DFT results

Within hybrid DFT (HSE06), MgPb$_{4}$S$_{5}$ (R$\bar{3}$m) (2 GPa) is found to have a frequency of the lowest Γ-point optical mode (negative values denote imaginary frequencies) of 35.14 1/cm.
Within SevenNet-l3i5 (machine-learned potential), In$_{3}$AlO$_{4}$ (Amm2) is found to have a transverse elastic wave velocity in the polycrystal of 1.944 km/s and an elastic-constant Debye temperature T$_{D}$ of 250.0 K.
Na2SnGeBr6 (R3) was studied in HISS (remark: doubtful: the cell's symmetry or starting geometry may have kept it from a lower structure), where its volume per atom equals 31.2 Å³/atom.
Within hybrid DFT (HSE06), Al$_{2}$In$_{3}$As$_{5}$ (R3m) (4 GPa) is found to have a volume per atom of 24.8 Å³/atom.
Within MGGAC, Ga$_{7}$P$_{6}$As (R3m) is found to have an effective mass of electrons of 0.34 m_e.
Within BEEF-vdW, SnPdLa (P$\bar{6}$m2) is found to have a formation enthalpy of -0.89 eV/atom.
CrBa$_{2}$SbO$_{6}$ (Fm$\bar{3}$m) was studied in DFT (PBEsol), where its volume per atom equals 12.9 Å³/atom.
Rh$_{3}$K$_{3}$TeSe$_{5}$ (Cm) was studied in DFT (PBEsol) (remark: doubtful), where its effective mass of electrons equals 0.27 m_e.
AgBaGe$_{3}$ (I4mm) was studied in DFT (PBEsol), where its ρ$_{calc}$ equals 6.913 g/cm³, its avg. NN distance r$_{NN}$ equals 2.782 Å, its length of lattice vector a equals 4.620 Å, its lattice constant c equals 10.42 Å and its Ge-site bond distance averaged over the first neighbor shell equals 2.657 Å.
Within hybrid DFT (HSE06), Pd$_{3}$Pt (P$\bar{6}$m2) is found to have a density of states within about 0.2 eV of the Fermi energy of 1.470 states/eV per atom and an average Fermi velocity of 3.391 10⁵ m/s.
Within TASK, KCsS (R$\bar{3}$m) (using the CsKSe cell parameters) is found to have a calculated band gap of 4.46 eV.
Within DFT (LDA), AuV (P4/nmm) (using the TiAu cell parameters) is found to have a total magnetic moment per atom of 0.00 μ_B/atom.
Nb$_{2}$SrBaO$_{6}$ (Fm$\bar{3}$m) (2.5 GPa) was studied in DFT (PBEsol) (remark: without LO-TO splitting), where its highest Γ-point phonon frequency equals 756 1/cm.
Sn$_{2}$Au$_{2}$CaSr (P$\bar{3}$m1) was studied in DFT (r2SCAN), where its ρλ along the c-axis equals 29.94 10⁻¹⁶ Ω m².
As measured, TiSr2O4 (I4/mmm) has a formation enthalpy of -2288 kJ/mol, or -3.387 eV/atom (298 K, Kubaschewski's thermochemical tables). Within DFT (PBEsol), TiSr$_{2}$O$_{4}$ (Pbam) is found to have a formation enthalpy of -3.02 eV/atom.
In$_{2}$Si$_{2}$O$_{7}$ (C2/m) (uniaxial strain ε = +2% along [001]) was studied in optB86b-vdW, where its calculated smallest direct gap equals 2.814 eV.
As measured, unstrained BN (F-43m) has a volume of 5.91 Å³/atom (diffraction). Within PET-OMAD-S (machine-learned potential), BN (F$\bar{4}$3m) ((111) biaxial strain, ε = -1%) is found to have a volume per atom of 5.8 Å³/atom.
GaGeSb (R$\bar{3}$m) was studied in DFT (r2SCAN), where its formation enthalpy equals -0.06 eV/atom.
Within DFT (r2SCAN), AcSBr (P4/nmm) (uniaxial strain ε = +1.2% along [001]) is found to have a calculated band gap of 3.58 eV.
Cs$_{3}$As (Fm$\bar{3}$m) was studied in hybrid DFT (HSE06), where its calculated band gap equals 1.24 eV.
Within rVV10, H3SBr (R3m) (remark: without LO-TO splitting) is found to have a highest Γ-point phonon frequency of 2123 1/cm.
Within hybrid DFT (HSE06), Zn$_{2}$Hg$_{2}$BeSe$_{5}$ (I$\bar{4}$m2) (under uniaxial strain of +2.4% in the [100] direction, other dimensions fixed) is found to have an avg. NN distance r$_{NN}$ of 2.473 Å, a minimum distance from Zn to its nearest neighbors of 2.475 Å and a maximum distance from Zn to its first-shell neighbors of 2.499 Å.
Within PBEsol+SOC, GePb$_{2}$ (P3m1) (remark: doubtful: it includes the strain energy of another functional's geometry) is found to have a formation enthalpy of 0.31 eV/atom.
Within hybrid DFT (HSE06), NaRbTeBr$_{4}$Cl$_{2}$ (C2) is found to have a formation enthalpy of -1.14 eV/atom.
InNi$_{2}$Zn (P4/mmm) was studied in DFT (PBEsol), where its ρ$_{calc}$ equals 9.323 g/cm³, its avg. NN distance r$_{NN}$ equals 2.602 Å, its length of lattice vector a equals 3.964 Å, its lattice constant c equals 3.373 Å and its average Ni-site bond length (12 nearest neighbors) equals 2.669 Å.
Measurements on unstrained Ge3N4 (Fd-3m) find a refractive index of 2.4 (Brillouin scattering combined with laser ultrasonics). Within DFT (r2SCAN), β-Ge3N4 (P63/m) (-2% biaxial strain in the (10-10) plane) is found to have a frequency of the lowest Γ-point optical mode (negative values denote imaginary frequencies) of 112.7 1/cm, an average high-frequency dielectric constant of 4.700 and a directionally averaged long-wavelength refractive index of 2.168.
B$_{4}$AsP$_{3}$ (P$\bar{4}$3m) was studied in GFN1-xTB (tight binding), where its harmonic mean of the directional hole effective masses equals 0.224 m_e, its Hill-averaged shear modulus G$_{H}$ equals 132.9 GPa, its E$_{Hill}$ equals 311.7 GPa, its maximum zone-centre vibrational frequency of the computational cell equals 760.9 1/cm, its ΔH$_{mix}$ relative to BP (F$\bar{4}$3m) and BAs (F$\bar{4}$3m) equals 16.47 meV/atom and its ν$_{H}$ equals 0.173.
Within optPBE-vdW, CaAuAs (P-6m2) (+4.5% uniaxial strain along [1-100]) (remark: without LO-TO splitting) is found to have a highest Γ-point phonon frequency of 173 1/cm.
half-Heusler IrTaGe (+2% biaxial (110) strain at constant perpendicular cell length) was studied in DFT (r2SCAN), where its energy relative to the unstrained structure equals 20.93 meV/atom and its mean in-plane stress σ$_{∥}$ (positive = tensile) equals 8.952 GPa.
Within SevenNet-0 (machine-learned potential), AuPd$_{2}$V (P4/mmm) is found to have a volume per atom of 15.4 Å³/atom.
Rb2KInBr4 (P2/m) (+2% uniaxial strain along [001], other dimensions held) was studied in sX-LDA, where its calculated smallest direct gap equals 3.553 eV.
CdAg$_{2}$GeS$_{2}$Se$_{2}$ (Fmm2) (using the Ag$_{2}$CdSnS$_{2}$Se$_{2}$ cell parameters) was studied in DFT (r2SCAN), where its calculated band gap equals 0.41 eV.